Simulation summary

## Cu3GaN (Pm-3m)
PBEsol results
volume: 12 Å³/atom

## ordered Cd₀.₈₇₅Zn₀.₁₂₅S (P3m1), (112̄0)-plane biaxial strain: +0.8%
LDA results
electron effective mass: 0.11 m_e

## Ca₂Ni₇B₃ (P6/mmm)
PBE results
magnetic moment: 0.0 μB/atom

## AlCl₃ (aluminum chloride) (C2/m), (001)-plane biaxial strain: -1.2%
LDA results
electron effective mass: 0.95 m_e

## ordered CoGe₀.₅Si₀.₅ (Pmn2₁)
PW91 results
remark: doubtful
volume: 13 Å³/atom

## FeMn₂CSn (P4/mmm)
SevenNet-0 (machine-learned potential) results
formation energy: -0.1 eV/atom

## TaWN₂ (Cm), (001)-plane biaxial strain: -1.6%
r²SCAN results
density of states within about 0.4 eV of the Fermi level: 0.346 states/eV per atom
energy relative to the unstrained cell: 11.10 meV/atom
mean in-plane stress, positive in tension: -9.165 GPa

## ordered In₀.₂₅Ga₀.₂₅Al₀.₅N (P4̄2m), -1% [100] uniaxial strain
PBE results
lattice constant c: 4.610 Å
density: 5.050 g/cm³
mean distance to the nearest neighbour: 1.958 Å
shortest distance from Ga to its first shell of neighbours: 1.992 Å
longest distance from Ga to its first shell of neighbours: 1.992 Å
mean transverse strain: 0.361 %

## Ga8Se7S (P3m1), at 1.5 GPa
PET-OMAD-S+D3(BJ) (machine-learned potential) results
volume: 22 Å³/atom

## In₄Ga₂P₃Sb₃ (P3m1), using the In₄Al₂P₃Sb₃ cell parameters
PBEsol results
mean distance to the nearest neighbour: 2.566 Å
mean distance from the Ga site to its 4 nearest neighbours: 2.606 Å

## NaCl-type barium sulfide
PET-OMat-S+D3(BJ) (machine-learned potential) results
volume: 33 Å³/atom
experiment: volume 32.58 Å³/atom (diffraction)

## Mo3S4Te2, sheet, +1.6% uniaxial strain along a shortest lattice vector
PBEsol results
calculated smallest direct gap: 1.525 eV

## MnRuCo₂Sn₂ (P3̄m1)
PBEsol results
magnetic moment: 0.9 μB/atom

## Ni3Fe (I4/mmm), +1.2% biaxial strain in the (001) plane
EAM (force field) results
volume: 11 Å³/atom
experiment: unstrained Ni3Fe (Pm-3m): volume 11.14 Å³/atom (diffraction)

## GeZrCSn (P3m1)
rev-vdW-DF2 results
density: 6.014 g/cm³
mean distance to the nearest neighbour: 2.362 Å
lattice constant a: 3.483 Å
lattice constant c: 15.49 Å
mean distance from the Zr site to its first shell of neighbours: 2.557 Å

## ordered Ge₁.₅Si₁.₅N₄ (Imm2), (001)-plane biaxial strain: +3%
LDA results
longest distance from Ge to its first shell of neighbours: 2.010 Å
strain normal to the (001) plane: -2.285 %

## TiWNi₂Si₄ (P2/m), pressure: 8 GPa
PBE results
lattice constant a: 4.407 Å
lattice constant b: 3.384 Å
lattice constant c: 6.864 Å
density: 7.484 g/cm³
mean distance to the nearest neighbour: 2.391 Å
shortest distance from Ni to its first shell of neighbours: 2.327 Å

## NbCoPb (F4̄3m), (110)-plane biaxial strain: +4.5%
PBE results
energy relative to the unstrained cell: 44.68 meV/atom
mean in-plane stress, positive in tension: 7.989 GPa

## SrNiMnAs₂ (I4̄m2)
r²SCAN results
magnetic moment: 0.6 μB/atom

## LaY (R3̄m)
PET-OMat-S (machine-learned potential) results
remark: without LO-TO splitting
highest zone-center phonon: 99 cm-1

## ScCu2GaO4 (C2/m)
SevenNet-0+D3(BJ) (machine-learned potential) results
formation energy: -1.9 eV/atom

## ordered Ge₀.₅Si₀.₅C (R3m), (112̄0)-plane biaxial strain: -1%
PBEsol results
volume: 11 Å³/atom

## WPtSe₄, nanosheet
LDA (VWN)+SOC results
density of states within about 0.2 eV of the Fermi level: 0.519 states/eV per atom

## CsAlSiO₄ (P1)
PBEsol results
electron effective mass: 0.43 m_e

## IrCoSi₂ (P2₁)
HSE06 results
remark: doubtful: the step to a band edge, which was taken from another method's bands, may not hold here
calculated band gap: 0.0 eV

## ZrRuN₂ (R3̄m)
optB88-vdW results
volume: 11 Å³/atom

## ordered Zr₀.₅Ti₀.₅O₂ (I4̄m2)
PBE results
volume: 13 Å³/atom

## CoFe (Cmmm), pressure: 6 GPa
PBE results
magnetic moment: 2.2 μB/atom
experiment: CoFe (CsCl type (B2), Pm-3m) at ambient pressure: saturation moment per atom 2.35 μB (atomically ordered)

## NaCuSe (P4/nmm), +1.2% [110] uniaxial strain
PBEsol results
remark: doubtful
mean transverse strain: -0.525 %

## ferroelectric sodium nitrite
PBE results
volume: 14 Å³/atom
experiment: volume 13.92 Å³/atom (diffraction)

## Na₃ClI₂ (P3̄m1), (0001)-plane biaxial strain: +3%
PBE results
volume: 32 Å³/atom

## Pb₂TiSnO₆ (I4/m)
LDA results
electron effective mass: 0.33 m_e